{"compound": "Al₂NbTaHf₄", "space_group": "Amm2", "method": "r2SCAN", "bulk modulus B0 [GPa]": 130}
{"compound": "Be2TeSe", "space_group": "P-4m2", "system": "temperature: 300", "method": "Boltzmann equation in r2SCAN", "average lattice thermal conductivity at 300 K (r2SCAN) [W m-1 K-1]": 44.8, "minimum over directions of the lattice thermal conductivity κl at 300 K from r2SCAN Boltzmann transport [W m-1 K-1]": 37.66, "lattice thermal conductivity anisotropy ratio κ_max/κ_min at 300 K (BTE, r2SCAN)": 1.28, "mean relative phonon linewidth at 300 K (BTE, r2SCAN) [%]": 0.35, "coherence fraction κC/(κP + κC) at 300 K from r2SCAN BTE calculations [%]": 0.10}
{"compound": "Zn₃As₂", "space_group": "Cmcm", "method": "r2SCANh", "computed min. direct gap [eV]": 1.11, "mass per unit volume [g/cm³]": 5.74, "signed distance to the hull of all other phases (positive above) [meV atom⁻¹]": 50, "expt.": "Zn3As2 (I41/acd): band gap 1.0 eV; Zn3As2 (α, I41cd): density 5.578 g/cm³"}
{"compound": "GaP (100) surface", "space_group": "P4₂/mnm", "method": "r2SCAN", "surface energy per unit area [J/m²]": 0.58, "expt.": "GaP (F-43m): surface energy 2.6 J/m² (single crystal, (100) face, indentation bend fracture)"}
{"compound": "Ta₃B₄", "space_group": "Immm", "method": "r2SCAN", "bulk modulus B0 [GPa]": 309}
{"compound": "VCs₄Se₄", "space_group": "P4₂/nmc", "method": "HSE06", "computed Eg [eV]": 1.79}
{"compound": "RhMgSm₄", "space_group": "F-43m", "method": "r2SCAN", "formation energy [eV per atom]": -0.40}
{"compound": "NbLiO₃", "space_group": "P2₁2₁2", "method": "HSE06", "total magnetic moment per atom [μB per atom]": 0.00}
{"compound": "TiO2-II", "space_group": "Pbcn", "method": "r2SCANh", "formation energy [eV per atom]": -3.36, "expt.": "TiO2 (rutile, P42/mnm): formation enthalpy -219 kcal/mol (298 K)"}
{"compound": "ZrPtO₄", "space_group": "Cmmm", "method": "r2SCAN", "computed Eg [eV]": 0.84}
{"compound": "NiAs-type MgTe", "space_group": "P6₃/mmc", "method": "r2SCAN+rVV10", "volume [Å³ per atom]": 26.0, "expt.": "MgTe (P63mc): volume 33.00 Å³/atom (diffraction)"}
{"compound": "PdNb₂Te₆", "space_group": "C2/m", "method": "r2SCAN+rVV10", "elastic shear modulus [GPa]": 17, "Young's modulus [GPa]": 43}
{"compound": "TaHfC₂", "space_group": "I4₁/amd", "method": "r2SCAN", "formation energy [eV per atom]": -0.92}
{"compound": "Rb2ZrAs2", "space_group": "P42/mcm", "method": "r2SCAN+rVV10", "total magnetic moment per atom [μB per atom]": 0.00}
{"compound": "Cu₃TiSc", "space_group": "I4mm", "method": "r2SCAN", "bulk modulus B0 [GPa]": 122}
{"compound": "TiAlSbO₆ (110) surface", "space_group": "P4₂nm", "method": "r2SCAN", "ionisation energy [eV]": 7.85}